Calculated properties

Compound; Symmetry; Method; Result; experimental value
Rb3Tl3CuCl8; C2/m; r²SCAN+U+rVV10; "calculated least direct gap 0.93 eV; calculated band gap with spin-orbit coupling 0.88 eV"; -
orthorhombic Li₄AsF; Cmc2₁; HSE06 hybrid DFT; "calculated least direct gap 2.79 eV; calculated band gap with spin-orbit coupling 2.59 eV"; -
monoclinic Li₂PuCl₈; C2/m; HSE06 hybrid DFT; calculated least direct gap 2.57 eV; -
monoclinic C₁₇H₁₄AgClN₂O₅; P2₁/m; HSE06 hybrid DFT; "calculated least direct gap 2.66 eV; calculated band gap with spin-orbit coupling 2.64 eV"; -
monoclinic RbCrP₂Se₅S₂; C2; HSE06 hybrid DFT; calculated least direct gap 2.70 eV; -
monoclinic Ca(SCN)₂ (calcium thiocyanate); C2/c; HSE06 hybrid DFT; "calculated least direct gap 4.76 eV; calculated band gap with spin-orbit coupling 4.59 eV"; -
rhombohedral Ra₃Y₄O₉; R32; HSE06 hybrid DFT; "calculated least direct gap 4.40 eV; calculated band gap with spin-orbit coupling 4.38 eV; calculated least direct gap with spin-orbit coupling 4.40 eV"; -
NaBiWMoO8; I-4; HSE06 hybrid DFT; "calculated least direct gap 4.28 eV; calculated band gap with spin-orbit coupling 3.35 eV; calculated least direct gap with spin-orbit coupling 3.88 eV"; NaBiWMoO8 (alloy, I41/a): band gap 3.24 eV (optical absorption)
triclinic Ca₄ZrN₄; P1̄; GW (G0W0 from r²SCAN); "calculated least direct gap 2.37 eV; quasiparticle weight at valence top 0.73; quasiparticle weight at conduction bottom 0.80; calculated band gap with spin-orbit coupling 2.26 eV; calculated least direct gap with spin-orbit coupling 2.37 eV"; -
monoclinic Cu₂PdBr₈; C2/m; HSE06 hybrid DFT; "calculated least direct gap 0.76 eV; calculated band gap with spin-orbit coupling 0.55 eV; calculated least direct gap with spin-orbit coupling 0.74 eV"; -
C8H8O2S2; P-1; HSE06 hybrid DFT; "calculated least direct gap 1.96 eV; calculated band gap with spin-orbit coupling 1.88 eV"; -
trigonal LiPtIO₆; P3̄1c; r2SCAN meta-GGA; "calculated least direct gap 2.52 eV; calculated band gap with spin-orbit coupling 2.47 eV"; -
tetragonal Ba₂Ca₂BiSbSe; I4mm; r²SCAN+rVV10; "calculated least direct gap 0.80 eV; calculated band gap with spin-orbit coupling 0.40 eV"; -
cubic Rb₂KIrH₆; Fm3̄m; r2SCAN meta-GGA; "calculated least direct gap 3.44 eV; calculated band gap with spin-orbit coupling 3.06 eV"; -
Au2PuCl6; C2/c; HSE06 hybrid DFT; calculated least direct gap 0.34 eV; -
orthorhombic CuHgSCl; Pmma; r²SCAN+rVV10; "calculated least direct gap 1.10 eV; calculated band gap with spin-orbit coupling 1.03 eV"; CuHgSCl (orthorhombic): band gap 1.52 eV (298 K)